First-principles data

compound	symmetry	system	theory	remark	result	experiment
rock-salt NaF	Fm-3m	-	RPBE	-	isotropic modulus of rigidity 25.6 GPa; effective isotropic Young modulus Y 62.6 GPa; Poisson coefficient ν in the isotropic approximation 0.223; elastic stiffness coefficient c11 71.6 GPa; elastic stiffness coefficient c12 20.6 GPa; elastic stiffness coefficient c13 20.6 GPa	shear modulus 31.4 GPa (298 K, ultrasonic pulse superposition), Young's modulus 76 GPa, Poisson's ratio 0.24 (single crystal, 300 K, isotropic average of handbook single-crystal elastic constants), C11 97 GPa (295 K), C12 23.8 GPa (NaCl type, single crystal, 300 K)
GdN	Fm-3m, cubic	-	optB88-vdW	-	a-axis lattice constant 4.978 angstrom	a = 4.98 Å
A15 Mo3Al	Pm-3n, cubic	-	r²SCAN0	-	mean atomic volume 14.8 Å³ per atom	-
zinc-blende AlAs	F-43m	-	rev-vdW-DF2	-	mean atomic volume 23.2 Å³ per atom	volume 22.67 Å³/atom (diffraction)
Ni3Si	Pm-3m, cubic	-	DFT (LDA)	-	compression modulus 260 GPa	-
Sn2P2Se6	P21/c, monoclinic	-	MS2	-	mean atomic volume 26.1 Å³ per atom	volume 25.25 Å³/atom (diffraction)
perovskite KCoF3	Pm-3m	-	PBE+U	of the electrons alone, at long wavelengths	index of refraction (n) 1.57; birefringence 0.000	refractive index 1.475 (at 589 nm)
wurtzite MgTe	-	-	r²SCAN+rVV10	-	a-axis lattice constant 4.559 angstrom; c lattice constant 7.426 angstrom	a = 4.54, c = 7.395 Å
spinel NiCr2O4	Fd-3m, cubic	-	MS2	-	compression modulus 185 GPa	NiCr2O4 (I41/amd): bulk modulus 183 GPa (powder, 300 K, synchrotron XRD in helium-loaded diamond-anvil cell)
Mg3Sb2	P-3m1	on the r2SCAN+rVV10 structure	r²SCAN with spin-orbit coupling	-	theoretical Eg 0.47 eV	band gap 0.82 eV (hexagonal)
delta-Y2S3	-	-	PBE0	-	a-axis lattice constant 10.180 angstrom; b lattice parameter 4.029 angstrom; c lattice constant 17.585 angstrom; lattice parameter β 98.63 deg	-
zinc-blende ZnSe	F-43m, cubic	-	PET-OMATPES (a learned potential that was trained on r²SCAN), at its own relaxed structure and not DFT's	-	mean atomic volume 22.7 Å³ per atom	volume 22.76 Å³/atom (diffraction)
CsSmCdSe3	Cmcm, orthorhombic	-	DFT-HSE06	-	heat of formation -1.56 eV/atom	-
TiAu2	I4/mmm, tetragonal	-	DFT-PBEsol	in its own antiferromagnetic order	net magnetic moment μ 0.00 μB/atom	-
TmNi2B2C	I4/mmm, tetragonal	-	DFT-HSE06	-	a-axis lattice constant 3.484 angstrom; c lattice constant 10.309 angstrom	a = 3.487, c = 10.586 Å (295 K, neutron diffraction)
A-type La2O3	-	-	PBEsol, Reuss's bound at 300 K, on the crystal relaxed again in that	-	compression modulus 112 GPa	bulk modulus 113 GPa (A-type hexagonal)
B2 MgAg	Pm-3m	-	r²SCANh	-	mean atomic volume 18.0 Å³ per atom	volume 16.85 Å³/atom (diffraction)
PbBi2S4	Pnma, orthorhombic	-	optB86b-vdW	-	heat of formation -0.48 eV/atom	-
MnPS3	C2/m	-	BLYP	it relaxed far from the starting structure	mean atomic volume 41.6 Å³ per atom	-
zinc-blende HgSe	F-43m, cubic	-	vdW-DF2	-	heat of formation 0.00 eV/atom	formation enthalpy -58.6 kJ/mol (sphalerite)
α-LiZnPO4	-	-	BLYP	of the electrons alone, at long wavelengths	index of refraction (n) 1.62; birefringence 0.0111	-
HgTe	F-43m	-	r²SCAN+rVV10	-	mean atomic volume 34.7 Å³ per atom	volume 34.01 Å³/atom (diffraction)
KSi2P3	C2/c, monoclinic	-	HSEsol	-	a-axis lattice constant 10.099 angstrom; b lattice parameter 10.098 angstrom; c lattice constant 21.007 angstrom; lattice parameter β 96.90 deg	-
BiMg2VO6	Pnma, orthorhombic	-	DFT-r2SCAN	of the electrons alone, at long wavelengths	index of refraction (n) 1.94; birefringence 0.147	-
Na2SiO3	Cmc21, orthorhombic	at the r2SCAN geometry	diffusion Monte Carlo	-	cohesion energy 5.17 eV/atom	-
Ti2SnC MAX phase	P63/mmc	-	vdW-DF-cx	-	a-axis lattice constant 3.147 angstrom; c lattice constant 13.634 angstrom	a = 3.163, c = 13.679 Å (211 MAX phase)
Sr4V2O4(Se2O5)(SeO3)4	Fdd2	-	SCAN	-	a-axis lattice constant 12.110 angstrom; b lattice parameter 25.185 angstrom; c lattice constant 12.805 angstrom	a = 12.158, b = 25.161 Å (single crystal, 296 K, single-crystal X-ray diffraction, on the paper's own axes)
C14 TiCr2	P63/mmc, hexagonal	-	AM05	-	heat of formation -0.09 eV/atom	-
2H-SnS2	P-3m1, trigonal	-	rVV10	-	mean atomic volume 23.5 Å³ per atom	-
In6S7	P21/m, monoclinic	-	PBE+D3	-	a-axis lattice constant 9.105 angstrom; b lattice parameter 3.893 angstrom; c lattice constant 17.109 angstrom; lattice parameter β 101.69 deg	a = 9.088 Å (on the paper's own axes)
L12 Mn3Ir	Pm-3m, cubic	-	DFT-PBEsol	-	heat of formation -0.12 eV/atom	-
TeCl4	C2/c, monoclinic	-	PBE+D3	-	a-axis lattice constant 16.943 angstrom; b lattice parameter 10.543 angstrom; c lattice constant 15.126 angstrom; lattice parameter β 116.75 deg	-